DFT results

Measurements on bulk LaYS3 (P21/m) find a band gap of 2.0 eV (at an unstated temperature). According to GGA-PBEsol, LaYS<sub>3</sub>(11-20) (P3m1, trigonal) (film thickness 6.7 Å) has a computed E<sub>gap</sub> of 2.0 eV.

In the lab, SiO2 (P42/mnm) shows an optical gap of 8.75 eV (single crystal, 290 K, optical absorption threshold). At the GGA-PBE level, rutile-type SiO<sub>2</sub> shows a computed E<sub>gap</sub> of 5.2 eV.

According to GGA-PBE, W<sub>3</sub>MoRu<sub>2</sub> (Amm2, orthorhombic) has a computed E<sub>gap</sub> of 0.0 eV.

According to GGA-PBEsol, NbW<sub>2</sub>Mo (Imm2, orthorhombic) has a computed E<sub>gap</sub> of 0.0 eV.

In the lab, bulk SiC (3C, F-43m) shows a band gap of 2.39 eV (298 K). According to PBE0@PBE, β-SiC(110) (film thickness: 15.4 Å, termination: H) has a computed E<sub>gap</sub> of 3.2 eV.

At the GGA-PBE level, LiAgCo<sub>2</sub>O<sub>4</sub> (C2/m, monoclinic) shows a computed E<sub>gap</sub> of 0.6 eV.

At the PBE0@PBE level, a sheet of SnGe2Si3P6 shows a computed E<sub>gap</sub> of 3.0 eV.

At the HSE06 hybrid DFT level, Sn2TeSSe2 (P2/m) (remark: doubtful: the step to a band edge, which was taken from another method's bands, may not hold here) shows a computed E<sub>gap</sub> of 0.3 eV.